DFT results

When Mg2C3 [C2/m] (+3% biaxial strain in the (100) plane, other dimensions held) is calculated with HISS, the theoretical band-gap energy is 2.25 eV.

We ran rev-vdW-DF2 on strontium aluminate [No. 5] ((010) biaxial strain, ε = +0.75%) and found that its theoretical band-gap energy is 4.12 eV. Experiment gives unstrained SrAl2O4 (P21) an optical gap of 6.5 eV (onset of fundamental absorption in VUV spectra).

We ran rMS-RPBEl on Ta2WRh [Fm-3m] and found that its theoretical band-gap energy is 0.00 eV.

When InCuSr₂O₃S [No. 129] ((001) biaxial strain, ε = +1.6%) is calculated with LDA+U, the theoretical band-gap energy is 1.29 eV. In experiments on unstrained InCuSr2O3S (P4/nmm), the band gap is 2.29 eV (powder, diffuse reflectance).